Computed values

Li2Ba3Fe4As6 (#69) | DFT (r2SCAN) | bulk modulus: 49 GPa
nickel gallium sulfide (#164) | r²SCAN+rVV10 | bulk modulus: 46 GPa
MgFeF4 (Cmmm) | r²SCAN+U (remark: the magnetic order is undecided) | largest atomic moment: 3.48 μB | magnetisation: 0.00 T | lead of parallel spins over the best other order: 0.0 meV per magnetic atom
delafossite CuGaO2 (R-3m) | r²SCAN+U | volume: 10.9 Å³/atom [observed: volume 11.32 Å³/atom (diffraction)]
TlHg3Cd3SnAs3Se12 (P1) | Boltzmann equation in r²SCAN+rVV10 | share of the lattice thermal conductivity that is tunnelling between modes in r2SCAN with dispersion forces at 300 K: 54 % | ratio of the best direction's lattice thermal conductivity to the worst's at 300 K by the Boltzmann equation in r2SCAN: 1.20 | lattice thermal conductivity in its worst direction at 300 K by the Boltzmann equation in r2SCAN: 0.23 W/(m K) | mean width of the phonons, as a share of their frequency, in r2SCAN with dispersion forces at 300 K: 5.2 % | mean lattice thermal conductivity at 300 K by the Boltzmann equation in r2SCAN: 0.25 W/(m K)
Be2PoTe (I-42d), temperature: 300, mass of: Po, mass: 127.6 | Boltzmann equation in r²SCAN+rVV10, with Po's mass set to 127.6 | share of the lattice thermal conductivity that is tunnelling between modes at 300 K by the Boltzmann equation in r2SCAN, with one element's mass changed: 1.44 % | share of the heat-carrying phonons' scattering that is by four-phonon collisions at 300 K by the Boltzmann equation in r2SCAN, with one element's mass changed: 15.2 % | free path beyond which half of the heat is carried at 300 K by the Boltzmann equation in r2SCAN, with one element's mass changed: 190.3 nm | lattice thermal conductivity along a at 300 K by the Boltzmann equation in r2SCAN, with one element's mass changed: 74.40 W/(m K) | lattice thermal conductivity along b at 300 K by the Boltzmann equation in r2SCAN, with one element's mass changed: 74.40 W/(m K) | lattice thermal conductivity along c at 300 K by the Boltzmann equation in r2SCAN, with one element's mass changed: 65.45 W/(m K)
Ni4TaNb3Sb4O24 (#3) | r²SCAN+U | shear modulus: 92 GPa | Young's modulus: 239 GPa
Y2Cu3Zn14 (#166) | DFT (r2SCAN) | magnetic moment: 0.00 μB/atom
Ni2In2O7 (#227), (110) face, without spin polarization | r²SCAN+U | work function: 4.78 eV
VWC (#18), spin-orbit: if heavy | Ziman's formula (on r²SCAN's electron-phonon coupling, with PBEsol's spin-orbit correction) | rise of the phonon-limited resistivity with temperature at 300 K in r2SCAN, with any correction for spin-orbit coupling: 0.407 % per K
MoCu3Ga3 (R3) | DFT (r2SCAN) | volume: 14.0 Å³/atom
PbSnS2 (P21/c), temperature: 300 | derived from AMSET without the carriers' screening of phonons (r²SCAN's bands fitted to HSE06's, with spin-orbit coupling), and from the phonons' Boltzmann equation (r²SCAN+rVV10) | peak figure of merit with electrons at 600 K for the lattice scaled from 300 K: 0.67
Cu2GeO3 (#20) | hybrid DFT (HSE06) | theoretical band gap: 2.61 eV
Ag3CrO4 (#5) | DFT (r2SCAN) | volume: 14.5 Å³/atom
NiTiTe3 (#148) | DFT (r2SCAN) | magnetic moment: 0.03 μB/atom
Ba2AgScO4 (P4/mmm), (102) surface | DFT (r2SCAN) | surface energy: 0.93 J/m2
MgMoB4 (#191) | DFT (r2SCAN) | formation energy: -0.32 eV/atom
Mn3Co4Ge (#139), (100) face | DFT (r2SCAN) | surface energy: 2.20 J/m2
Be3GeAs2Te2 (P-4m2), temperature: 300 | DFT (r2SCAN) | lattice thermal conductivity along c at 300 K by the Boltzmann equation in r2SCAN: 22.78 W/(m K) | rise in the lattice thermal conductivity in r2SCAN at 300 K with one isotope of each element: 28.1 %
SnWO4 (Pnna) | r²SCAN+U | bulk modulus: 84 GPa [observed: bulk modulus 73.6 GPa (synchrotron powder XRD in a diamond-anvil cell)]
Na4Ba4CaCd3Ga4Se16 (I-4) | DFT (r2SCAN) | formation energy: -1.37 eV/atom
Cs6Cd6Te11 (#1) | hybrid DFT (HSE06) | theoretical band gap: 1.01 eV
ordered Sn0.5Si0.5 (#186), (20-21) face | DFT (r2SCAN) (remark: may be polar) | surface energy: 1.00 J/m2
CaNi2PdO6 (Cmmm) | r²SCAN+U | formation energy: -1.25 eV/atom
ordered Mg0.5Cd0.5Te2 (#148), temperature: 900, doping: 19 | scattering in proportion to the density of states in r²SCAN with spin-orbit coupling | Seebeck coefficient with 10¹⁹ electrons per cm³ at 900 K, with scattering in proportion to the density of states: -418 μV/K | Seebeck coefficient with 10¹⁹ holes per cm³ at 900 K, with scattering in proportion to the density of states: 429 μV/K
NbSe2I2 (#12), temperature: 300 | r²SCAN+rVV10 | lattice thermal conductivity in its best direction at 300 K by the Boltzmann equation in r2SCAN: 4.20 W/(m K) | mean lattice thermal conductivity with one isotope of each element at 300 K by the Boltzmann equation in r2SCAN: 2.67 W/(m K) | share of the heat-carrying phonons' scattering that is by four-phonon collisions at 300 K by the Boltzmann equation in r2SCAN: 5.8 % | free path beyond which half of the heat is carried at 300 K by the Boltzmann equation in r2SCAN: 45.5 nm | lattice thermal conductivity along a at 300 K by the Boltzmann equation in r2SCAN: 3.08 W/(m K) | lattice thermal conductivity along b at 300 K by the Boltzmann equation in r2SCAN: 4.20 W/(m K)
MoReSi2 (#187), gap: HSE06, wavelength: 193, period: 100, width: 30, height: 150 | r²SCAN, with independent particles | film's refractive index n at 193 nm: 2.83 | film's extinction coefficient k at 193 nm: 2.61
BaCdZnP2 (#156) | DFT (r2SCAN) | magnetic moment: 0.00 μB/atom
mercuric iodide (#194) | optB86b-vdW | volume: 35.8 Å³/atom [observed: HgI2 (P42/nmc): volume 39.46 Å³/atom (diffraction)]
Zr2TiO3 (#174) | DFT (r2SCAN) | magnetic moment: 0.00 μB/atom
Ca2AlSbO6 (#14), (11-1) face | DFT (r2SCAN) | surface energy: 1.59 J/m2
Sc2NS (P63/mmc), spin-orbit: if heavy | phonons alone in r²SCAN, at 300 K | phonon-limited resistivity at 300 K in r2SCAN, with any correction for spin-orbit coupling: 26.87 μΩ cm | mean free path of electrons at 300 K in r2SCAN, with any correction for spin-orbit coupling: 5.9 nm